Computed values

* Y₃C₂Br (P3̄m1), +1.5% biaxial strain in the (0001) plane, other dimensions held: LDA (remark: without LO-TO splitting) highest optical phonon frequency at Γ 532 cm-1
* wurtzite gallium nitride (P6₃mc): PBEsol softest optical mode frequency at q = 0 (negative if unstable) 136.7 cm-1, average high-frequency dielectric constant 5.903, static refractive index n(0) averaged over directions 2.430 [measured: electronic permittivity = 5.5, refractive index = 2.33 (hexagonal, at 1240 nm, at 1 eV)]
* ZnGa₂S₄ (zinc thiogallate) (R3̄m): PBE+D3(BJ) E_form -0.75 eV per atom
* GaIn₃Te₄ (P3m1): GW (G₀W₀@PBE) theoretical band-gap energy 0.76 eV
* InRbTe₂ (I4/mcm): PBE orientationally averaged effective hole mass (harmonic average) 0.738 m_0
* OsSr₂GeO₆ (Fm3̄m): r2SCAN atomic volume 11.8 Å^3/atom
* Sn4C9Si3 (P3m1), +2.4% biaxial strain in the (0001) plane: rVV10 lattice strain perpendicular to the (0001) planes -0.348 %
* Nb₄Li₂O₁₁ (C2/m), at 3 GPa: PBE+D3(BJ) (remark: doubtful) orientationally averaged effective hole mass (harmonic average) 2.121 m_0
* AlGaIn₂O₆ (R3): PBEsol softest optical mode frequency at q = 0 (negative if unstable) 140.3 cm-1, average high-frequency dielectric constant 4.440, static refractive index n(0) averaged over directions 2.107, birefringence (n_e − n_o) -0.062
* GaP (gallium phosphide) (R3̄m): PBE longitudinal sound velocity v_l (polycrystalline) 5.846 km s⁻¹, polycrystalline transverse sound velocity 3.544 km s⁻¹, Debye temperature (elastic) 422.7 K [measured: GaP (F-43m): longitudinal speed of sound = 6.32 km/s (298 K), transverse speed of sound = 3.75 km/s; GaP (zincblende, F-43m): Debye temperature = 456 K]
* MgScYO4 (Aem2), at 6 GPa: HSE06 theoretical band-gap energy 5.33 eV
* SiGe₃O₈ (C2): GLLB-SC electron effective mass 0.56 m_0
* zinc-blende aluminum antimonide, +1.5% biaxial strain in the (001) plane: SevenNet-0 (machine-learned potential) energy relative to the unstrained structure 2.537 meV per atom, mean in-plane stress σ_∥ (positive = tensile) 0.881 GPa
* w-boron nitride: SCAN theoretical E_g^dir 8.991 eV [measured: BN (hexagonal (h-BN), P63/mmc): smallest direct gap = 6.4 eV (film, 300 K, photocurrent spectroscopy)]
* 2H-niobium disulfide (P6₃/mmc), at 8 GPa: rev-vdW-DF2 density of states N(E) averaged over approximately E_F ± 0.2 eV 0.847 states/eV per atom
* CdZnTe2 (P3m1): PBE bulk modulus K 38 GPa
* HfSi₇C₈ (P3m1): HSE06 theoretical E_g^dir 2.064 eV
* thortveitite-type In2Ge2O7 (C2/m), +1.2% biaxial strain in the (010) plane: PBE a 6.846 Å, b lattice parameter 8.841 Å, lattice parameter c 5.069 Å, density 5.398 g cm⁻³, mean nearest-neighbor separation 1.841 Å, shortest center-to-vertex distance in the Ge coordination polyhedron 1.749 Å [measured: In2Ge2O7 (C2/m): a = 6.647, b = 8.773, c = 4.918 Å (300 K, X-ray diffraction, on the paper's own axes)]
* InGaBP3 (P3m1): PBEsol a 3.725 Å, lattice parameter c 9.371 Å, density 4.250 g cm⁻³, mean nearest-neighbor separation 2.196 Å
* delta-WN (P-6m2), -1.6% biaxial strain in the (0001) plane: r2SCAN density of states N(E) averaged over approximately E_F ± 0.2 eV 0.486 states/eV per atom, mean Fermi speed 7.489 10⁵ m/s
* Cs₃Bi₂Br₉ (cesium bismuth bromide) (P3̄m1), +3% uniaxial strain along [1-100]: PBEsol strain averaged over the two transverse directions -0.790 %
* GaBN₂ (R3m), at 10 GPa: PBEsol atomic volume 8.2 Å^3/atom
* ZnCl₂ (zinc chloride), two-dimensional (2D) nanosheet: PBE E_form -1.16 eV per atom
* WMoN2 (P-3m1): PET-OMat-S (machine-learned potential) (remark: without LO-TO splitting) highest optical phonon frequency at Γ 571 cm-1
* GeSi4C5 (Cm), at 8 GPa: PBE+D3(BJ) orientationally averaged effective hole mass (harmonic average) 0.480 m_0
* O3-sodium cobalt oxide (R3̄m), -1.5% uniaxial strain along [0001]: GLLB-SC theoretical E_g^dir 2.556 eV
* LiMg6InO8 (P4/mmm): PBEsol (remark: doubtful: it includes the strain energy of another functional's geometry) E_form -2.47 eV per atom
* Sb (antimony) (Im3̄m): PET-OMAD-S (machine-learned potential) Voigt–Reuss–Hill shear modulus 15.27 GPa, isotropic Young's modulus in the Voigt–Reuss–Hill (VRH) scheme 42.64 GPa, relative energy E_rel (reference: R3̄m structure) 179.2 meV per atom [measured: Sb (R-3m): Young's modulus = 77.8 GPa; Sb (trigonal, R-3m): shear modulus = 20 GPa]
* cubic STO, at 6 GPa: WC atomic volume 11.5 Å^3/atom [measured: SrTiO3 (Pm-3m) at ambient pressure: volume = 11.91 Å³/atom (diffraction)]
* Sr₂MgWO₆ (strontium magnesium tungstate) (I4/m), -3.6% biaxial strain in the (001) plane: SevenNet-0 (machine-learned potential) energy relative to the unstrained structure 21.88 meV per atom, mean in-plane stress σ_∥ (positive = tensile) -7.847 GPa
* infinite-layer CuSrO₂ (P4/mmm): PBEsol density 5.843 g cm⁻³, mean nearest-neighbor separation 2.109 Å, a 3.894 Å, lattice parameter c 3.434 Å, average distance from the Sr site to its 8 nearest neighbors 2.596 Å [measured: a = 3.928, c = 3.433 Å; CuSrO2 (Cmcm): density = 5.32 g/cm³ (single crystal, X-ray density)]
* calcite-type InBO3 (R-3c): r2SCAN+rVV10 c33 202.0 GPa, c44 74.52 GPa, Voigt-Reuss-Hill Poisson ratio ν_VRH 0.310, longitudinal sound velocity v_l (polycrystalline) 7.154 km s⁻¹, polycrystalline transverse sound velocity 3.756 km s⁻¹, Debye temperature (elastic) 572.8 K